PET-OMat-S (machine-learned potential) run on Cr1 O8 Rb1 Te2 (space group No. 147) finished: cell volume per atom = 18.2 Å³ per atom
DFT (PBEsol) run on intermetallic TaW2Pt (space group No. 225) finished: cell volume per atom = 16.0 Å³ per atom
DFT (PBEsol) run on Pt2Pd5 (space group C2/m), -2% biaxial strain in the (001) plane finished: cell volume per atom = 14.5 Å³ per atom
DFT (r2SCAN) run on HfNiGe2 (hafnium nickel germanide) (space group No. 31), +1.5% (100) biaxial strain finished: cell volume per atom = 16.3 Å³ per atom
r2SCAN+D3(BJ) run on simple cubic phosphorus (remark: doubtful) finished: cell volume per atom = 14.1 Å³ per atom; vs experiment: P (Cmce): volume = 19.03 Å³/atom (293 K, diffraction)
DFT (r2SCAN) run on intermetallic Fe6GaIn (space group No. 123) finished: cell volume per atom = 13.0 Å³ per atom
rev-vdW-DF2 run on PbO (lead(II) oxide) (space group No. 31) finished: cell volume per atom = 19.1 Å³ per atom; vs experiment: PbO (P4/nmm): volume = 19.64 Å³/atom (2 K, diffraction)
r2SCAN+rVV10 run on intermetallic MnFePdNi5 (space group No. 38) finished: cell volume per atom = 11.5 Å³ per atom
MACE-MPA-0 (machine-learned potential) run on MnIr2Zn (space group Fm-3m) (remark: not the ground state) finished: cell volume per atom = 13.8 Å³ per atom
DFT (PBEsol) run on Al3 B1 N1 P3 (space group No. 8) finished: cell volume per atom = 15.5 Å³ per atom
DFT (PBEsol) run on Mn2AlSi (manganese aluminum silicide) (space group No. 139), ferromagnetic (110) planes stacked antiferromagnetically finished: cell volume per atom = 11.5 Å³ per atom
SevenNet-0 (machine-learned potential) run on antifluorite Mg2Ge (space group Fm-3m) finished: cell volume per atom = 22.0 Å³ per atom
DFT (r2SCAN) run on intermetallic WCuRu3 (space group No. 8) finished: cell volume per atom = 13.7 Å³ per atom
DFT (PBEsol) run on intermetallic Mg7Li (space group No. 187) finished: cell volume per atom = 22.0 Å³ per atom
r2SCAN+D3(BJ) run on MgGeO3 (magnesium metagermanate) (space group No. 11), at p = 3 GPa finished: cell volume per atom = 11.3 Å³ per atom; vs experiment: MgGeO3 (C2/c) at ambient pressure: volume = 10.88 Å³/atom (293 K, diffraction)
Vashishta (force field) run on coesite (silica) (space group No. 15), +0.8% (010) biaxial strain finished: cell volume per atom = 11.9 Å³ per atom; vs experiment: unstrained SiO2 (C2/c): volume = 11.38 Å³/atom (diffraction)
PET-OMat-S (machine-learned potential) run on intermetallic PdGaSn (space group No. 160) finished: cell volume per atom = 19.7 Å³ per atom
PET-MAD-S 1.6 (machine-learned potential) run on YSc4AlN6 (yttrium scandium aluminum nitride) (space group No. 10) finished: cell volume per atom = 11.4 Å³ per atom
PET-OMat-S (machine-learned potential) run on TiVCr2N4 (titanium vanadium chromium nitride) (space group No. 47), at p = 2 GPa finished: cell volume per atom = 8.9 Å³ per atom
DFT (PBEsol) run on 6H-ZnS (space group P63mc) finished: cell volume per atom = 19.2 Å³ per atom; vs experiment: ZnS (4-layer polytype, P63mc): volume = 19.81 Å³/atom (diffraction)
DFT (PBEsol) run on Ta2TiSi3C6 (space group P3m1), +1% biaxial strain in the (11-20) plane finished: cell volume per atom = 12.1 Å³ per atom
CHGNet 0.3.0 (machine-learned potential) run on B20 MnSi (space group P213), -1% biaxial strain in the (110) plane finished: cell volume per atom = 11.3 Å³ per atom; vs experiment: unstrained MnSi (P213): volume = 11.82 Å³/atom (diffraction)
SevenNet-0 (machine-learned potential) run on Al3Cu4 (space group I4/mmm), +1% uniaxial strain along [001] finished: cell volume per atom = 13.2 Å³ per atom
DFT (PBEsol) run on Fr4 Mg2 O1 Se3 (space group No. 8) finished: cell volume per atom = 34.4 Å³ per atom
SevenNet-0 (machine-learned potential) run on AgZnAsO4 (space group I-4) finished: cell volume per atom = 15.6 Å³ per atom
r2SCAN+rVV10 run on Hf4Te3SeH4I4 (space group R3m) finished: cell volume per atom = 22.3 Å³ per atom
DFT (PBEsol) run on SnGe5N8 (space group F-43m) finished: cell volume per atom = 10.5 Å³ per atom
rev-vdW-DF2 run on Y2TaNbPb2 (space group P-4m2) finished: cell volume per atom = 24.1 Å³ per atom
rVV10 run on Mo1 S7 Te1 W3 (space group No. 156) finished: cell volume per atom = 19.5 Å³ per atom
DFT (PBEsol) run on NaIn4I5 (sodium indium iodide) (space group No. 166), +3.6% (0001) biaxial strain finished: cell volume per atom = 39.0 Å³ per atom
PET-OMat-S+D3(BJ) (machine-learned potential) run on La2 N2 Se2 Sn1 (space group No. 139) finished: cell volume per atom = 19.6 Å³ per atom
CHGNet 0.3.0 (machine-learned potential) run on intermetallic TiCo3 (space group No. 139) finished: cell volume per atom = 11.6 Å³ per atom; vs experiment: TiCo3 (Pm-3m): volume = 11.80 Å³/atom (diffraction)